- K2Ti4O9 in C2/m: r²SCAN+rVV10 crystallographic density D_x 3.50 g/cc, decomposition energy (negative if stable) 1 meV/atom, energy of cohesion 6.31 eV atom⁻¹
- monoclinic (CH8N5)(C4N5) in P2_1, no. 4: r2SCAN magnetic moment 0.00 μB per atom
- monoclinic La3B2N3 in P2/m, no. 10: r2SCAN mean free path above which phonons carry half of the heat at 300 K (Boltzmann transport, r²SCAN) 20.9 nm, four-phonon (4ph) share of scattering among the phonons responsible for heat transport at 300 K from the Peierls–Boltzmann equation in r2SCAN 9.7 %
- MgAl2Te4 in I-4: HSE06 calculated bandgap energy 2.98 eV
- hexagonal La5CuBi3 in P6_3/mcm, no. 193: r2SCAN cell volume per atom 31.7 A^3/atom
- strontianite (SrCO3) in Pnma, (100) surface: r2SCAN γ_surf 0.59 J m-2
- tetragonal Ag8In in I4/mmm, no. 139: r2SCAN r2SCAN electron-phonon resistivity at 300 K in the lowest-resistivity direction, including any SOC correction 4.00 μΩ·cm
- ScPd6In8 in R-3: r2SCAN room-temperature resistivity 16.5 μΩ·cm
- tetragonal SmCo9Si4 in I4/mcm, no. 140: r2SCAN (remark: 4f moments left out) magnetic moment 0.72 μB per atom; vs experimental value: saturation moment per atom 0.1085 μB (2 K, magnetisation at 6 T)
- Zr3SiC in Cmcm: r2SCAN crystallographic density D_x 6.04 g/cc, decomposition energy (negative if stable) 28 meV/atom, energy of cohesion 6.75 eV atom⁻¹, DOS at the Fermi level 0.52 per eV per atom
- cubic Hf3SiO8 in P-43m, no. 215: DD-r²SCANH with spin-orbit coupling offset of the lowest direct gap above the band gap computed with DD-r²SCANH 0.03 eV
- WCoB in Pnma: r2SCAN calculated bandgap energy 0.00 eV
- chalcopyrite MgSiP2: GW (G₀W₀@r²SCAN) calculated bandgap energy 2.34 eV; vs experimental value: band gap 2.34 eV (chalcopyrite, UV-vis-NIR transmittance)
- monoclinic ordered Ga0.25Al0.75N in Cm, no. 8, (010) surface plane: r2SCAN γ_surf 2.37 J m-2
- tetragonal PaZr in P4/mmm, no. 123: r2SCAN shear modulus of elasticity 37 GPa, Young's modulus (Y) 97 GPa
- tetragonal Hf2WSi2 in P4/mbm, no. 127, element: Hf: r²SCAN, harmonic lowest zone-centre optical mode frequency calculated with r2SCAN (negative if imaginary) 65 cm⁻¹, largest vibrational wavenumber at the Brillouin-zone centre (r2SCAN, LO shift omitted) 467 cm⁻¹, lowest wavenumber of the cell-doubling phonons calculated with r2SCAN (negative if imaginary) 69 cm⁻¹, r2SCAN most negative phonon frequency (0 if no imaginary modes) 0 cm⁻¹, highest phonon frequency calculated with r2SCAN 469 cm⁻¹, avg. phonon freq. (DFT, r2SCAN) 228 cm⁻¹